Simulation summary

Formula & Space group & System & Functional & Remark & Result & experiment \\
\hline
dhcp palladium & P6$_3$/mmc & -1.6% [11$\bar{2}$0] uniaxial strain & DFT-HSE06 & - & electronic DOS in a window of about ±0.2 eV centered on the Fermi energy 1.146 states/eV per atom; mean Fermi speed 3.492 10⁵ m/s; E$_{strain}$ -13.90 meV atom⁻¹; uniaxial normal stress (compression negative) 2.911 GPa & - \\
Ag2SiSe3 & P21/c & -3.6% uniaxial strain along [010] & DFT-PBEsol & without LO-TO splitting & highest optical phonon frequency at Γ 447 cm-1 & - \\
NiAuAl2 & R3m & - & DFT-HSE06 & - & electronic DOS in a window of about ±0.2 eV centered on the Fermi energy 0.303 states/eV per atom; mean Fermi speed 7.461 10⁵ m/s & - \\
SrCu2Cd & R-3m & - & N12 & - & min. optical phonon freq. at Γ (imag. as negative) 77.33 cm-1 & - \\
CuHfTa & P4/mmm & - & DFT-HSE06 & - & electronic DOS in a window of about ±0.2 eV centered on the Fermi energy 0.732 states/eV per atom & - \\
TaPd3 & Pmmn & - & DFT-r2SCAN & - & volume 15 Å^3/atom & TaPd3 (I4/mmm): volume 15.01 Å³/atom (diffraction) \\
ottemannite (ditin trisulfide) & - & +0.5% [010] uniaxial strain & DFT-r2SCAN & without LO-TO splitting & highest optical phonon frequency at Γ 318 cm-1 & - \\
ilmenite-type zinc tin trioxide & R$\bar{3}$ & - & PET-MAD-S 1.6 (machine-learned potential) & - & min. optical phonon freq. at Γ (imag. as negative) 120.6 cm-1 & - \\
FH$_2$Tl$_3$ & Immm & under an applied pressure of 1.5 GPa & optB88-vdW & - & volume 20 Å^3/atom & - \\
ScNbO4 & Cmc21 & +0.8% biaxial strain in the (001) plane & HSEsol & - & volume 12 Å^3/atom & - \\
Ti2Cu4Ni2B & I4/mmm & - & HISS & - & volume 12 Å^3/atom & - \\
Cu$_3$O$_2$Tl & P2 & - & DFT-PBEsol & - & bulk modulus K 62 GPa & - \\
Ga$_2$KLiS$_4$ & I$\bar{4}$ & - & PET-OMAD-S (machine-learned potential) & - & bulk modulus K 31 GPa & - \\
Ag$_2$CdSeSiTe$_3$ & Cm & - & DFT (LDA) & - & volume 28 Å^3/atom & - \\
YCo3B2 & P6/mmm & at 5 GPa & HSEsol & - & min. optical phonon freq. at Γ (imag. as negative) 178.1 cm-1 & - \\
SiO2 & P-3m1 & - & rev-vdW-DF2 & - & min. optical phonon freq. at Γ (imag. as negative) 543.5 cm-1 & - \\
Cl$_3$H$_3$S$_3$TiZr$_2$ & Cm & - & r²SCAN+D3(BJ)-ATM & - & hole effective mass m$_h$* harmonically averaged over directions 0.924 m0 & - \\
Bi$_2$La$_2$PSbY$_2$ & P2/m & (100) in-plane biaxial strain of -2.4% & DFT-r2SCAN & without LO-TO splitting & highest optical phonon frequency at Γ 234 cm-1 & - \\
ordered PtI$_{0.5}$Br$_{1.5}$ & P1 & (001) in-plane biaxial strain of -3% & LAK & - & calculated minimum direct band gap 1.728 eV & - \\
CoGe$_2$Zr & P4/nmm & - & r²SCAN+rVV10 & - & calculated band gap E$_g$ 0.0 eV & - \\
MgGa$_2$Se$_4$ (magnesium gallium selenide) & I$\bar{4}$2m & - & WC & - & calculated minimum direct band gap 1.084 eV & MgGa2Se4 (defect chalcopyrite-like, tetragonal, I-4): band gap 2.96 eV (powder, 300 K, UV-Vis-NIR diffuse reflectance) \\
Ba$_2$P & Fm$\bar{3}$m & - & DFT-r2SCAN & - & bulk modulus K 32 GPa & - \\
MgSn2BiAs & Cmc21 & - & DFT-PBEsol & - & density ρ 6.926 g cm⁻³; avg. NN distance r$_{NN}$ 2.882 Å; a-axis lattice constant 4.537 Å; lattice parameter b 17.40 Å; c-axis lattice parameter 6.627 Å; average distance from As to its 6 nearest neighbors 2.932 Å & - \\
C$_3$Si$_2$Ti & P3m1 & - & DFT-r2SCAN & - & bulk modulus K 202 GPa & - \\